Calculated properties

Formula  Symmetry  Case  Functional  Remark  Result  measured
NbCr$_4$Al$_3$  P4/mmm, #123  -  MACE-MPA-0 (machine-learned potential)  -  lowest zone-center optical phonon frequency (negative if imaginary) 107.7 cm^-1  -
SnPt$_3$S$_8$  P$\bar{3}$m1, #164  keeping the SnPt$_3$Se$_8$ lattice  r2SCAN+D3(BJ)  -  ⟨d$_{NN}$⟩ 2.481 Å; mean S-site bond distance (CN = 3) 2.482 Å  -
CrGa2TeO8  Cmmm  +1.2% biaxial strain in the (001) plane  LAK  -  net spin moment 0.17 μB per atom  -
RbYIn$_2$I$_6$  R3, #146  -  PBEsol  -  formation enthalpy -1.19 eV per atom  -
MgPb$_2$ZnS$_4$  I$\bar{4}$, #82  pressure: 3 GPa  HSE06  -  calculated E$_g$ (direct) 2.261 eV  -
InAl$_3$N$_2$As$_2$  Cm, #8  pressure: 3 GPa  PBEsol  -  volume per atom 16.4 Å³ per atom  -
Mg$_2$SiS$_4$  P$\bar{3}$m1, #164  -2% uniaxial deformation along [11$\bar{2}$0]  HSE06  -  calculated E$_g$ 3.35 eV  -
Ta$_3$Ni$_4$  I4/mmm, #139  -1% uniaxial deformation along [100]  PBEsol  -  electronic DOS in a window of about ±0.2 eV centered on the Fermi energy 0.515 states/eV per atom; strain energy 0.682 meV atom⁻¹; stress along the uniaxial loading direction (positive for tension) -1.508 GPa  -
ZrCo$_5$  F$\bar{4}$3m, #216  -  LAK  -  net spin moment 1.37 μB per atom  -
D022 NbAl$_3$  -  -  PBEsol  -  reflectance (589 nm) 52.23 %; RI at 589 nm 4.583; extinction coefficient at 589 nm 2.684; RI at 193 nm 1.234; extinction coefficient at 193 nm 3.201  -
InCu$_3$Se$_2$  C2/m, #12  -  PBEsol  -  formation enthalpy -0.13 eV per atom  -
AgGaTe2  P3m1  -  PBEsol  -  electronic DOS in a window of about ±0.2 eV centered on the Fermi energy 0.399 states/eV per atom; Fermi velocity averaged over the Fermi surface 5.155 10⁵ m/s  -
NS$_2$  P$\bar{1}$, #2  pressure: 4.5 GPa  PET-OMat-S+D3(BJ) (machine-learned potential)  -  incompressibility 58 GPa  -
Pt$_5$SSe$_4$Te$_5$  P3m1, #156  -  TM  doubtful: it includes the strain energy of another functional's geometry  formation enthalpy -0.34 eV per atom  -
Pt3SSe5  P31m  +1% uniaxial strain along [11-20]  rev-vdW-DF2  -  strain energy 0.752 meV atom⁻¹; stress along the uniaxial loading direction (positive for tension) 1.103 GPa  -
Cu2GeS3  Imm2  -  MS-PBEl  -  electronic DOS in a window of about ±0.2 eV centered on the Fermi energy 0.069 states/eV per atom  -
C$_7$H$_7$ClO$_4$  P$\bar{1}$, #2  pressure: 1 GPa  r2SCAN+D3(BJ)  -  lattice parameter a 3.556 Å; lattice parameter b 8.005 Å; ρ$_{calc}$ 1.781 g/cm³; ⟨d$_{NN}$⟩ 1.147 Å; distance from hydrogen to the closest atom in its first coordination shell 0.973 Å; largest H–ligand distance in the first coordination shell 1.082 Å  C7H7ClO4 (P-1): a = 3.729, b = 8.243, c = 13.056 Å (single crystal, 120 K, single-crystal diffraction, on the paper's own axes)
WMnFeZn  F-43m  -  PBEsol  -  net spin moment 0.21 μB per atom  -
Co3CuSe4S4  C2/m  +3% shear strain between [010] and [100]  r2SCAN  -  electronic DOS in a window of about ±0.4 eV centered on the Fermi energy 0.476 states/eV per atom; strain energy 1.319 meV atom⁻¹; σ$_{shear}$ 0.824 GPa  -
BaAu$_2$AlGa  Pmm2, #25  shear strain of +1.2% between the [010] and [001] directions  PBEsol  -  electronic DOS in a window of about ±0.2 eV centered on the Fermi energy 0.580 states/eV per atom; strain energy 0.235 meV atom⁻¹; σ$_{shear}$ 0.285 GPa  -
Ta$_2$AlC  P6$_3$/mmc, #194  pressure: 15 GPa  LDA  -  electronic DOS in a window of about ±0.2 eV centered on the Fermi energy 0.310 states/eV per atom  -
AlB2-type CrB$_2$  P6/mmm, #191  (0001) in-plane biaxial strain of +1.5%  PET-OMat-S (machine-learned potential)  -  volume per atom 7.7 Å³ per atom  unstrained CrB2 (P6/mmm): volume = 7.82 Å³/atom (diffraction)
C6H6BrNO  P21  -  rVV10  -  volume per atom 10.4 Å³ per atom  volume = 11.13 Å³/atom (293 K, diffraction)
MgVN$_2$  P6$_3$/mmc, #194  -  r2SCAN  -  formation enthalpy -1.21 eV per atom  -
IrSnS$_4$  P2/m, #10  -  HSE06+D3(BJ)  -  formation enthalpy -0.57 eV per atom  -
Ba$_2$CaNbSe$_6$  C2/m, #12  -  PBEsol  -  volume per atom 27.9 Å³ per atom  -
YNi$_2$Ga  P6$_3$/mmc, #194  (0001) in-plane biaxial strain of -4.5%  PBEsol  -  electronic DOS in a window of about ±0.2 eV centered on the Fermi energy 0.598 states/eV per atom; strain energy 57.78 meV atom⁻¹; average of the two in-plane principal stresses (tension taken as positive) -12.82 GPa  -
CoAu$_5$  P4/mmm, #123  -  PBEsol+DMFT  -  largest paramagnetic-state d-shell local moment at long times 1.799 μ_B; largest unscreened (instantaneous) d-shell local moment 1.948 μ_B  -
KBaP  F$\bar{4}$3m, #216  (110) in-plane biaxial strain of +2.4%  DD-r2SCANH  -  calculated E$_g$ (direct) 2.260 eV  -
Nb$_5$Se$_4$  I4/m, #87  -  HSE06  -  volume per atom 18.6 Å³ per atom  -
MgHfTiO$_5$  Cmc2$_1$, #36  (001) in-plane biaxial strain of +2.4%  HSE06+BSE  -  binding energy E$_{bind}$ of the lowest momentum-direct exciton 1.129 eV; lowest optically allowed excitonic transition energy 3.739 eV; BSE refractive index at 589 nm 2.126  -
TaNbB$_3$  Amm2, #38  +1.5% uniaxial deformation along [010]  optB88-vdW  -  electronic DOS in a window of about ±0.2 eV centered on the Fermi energy 0.273 states/eV per atom  -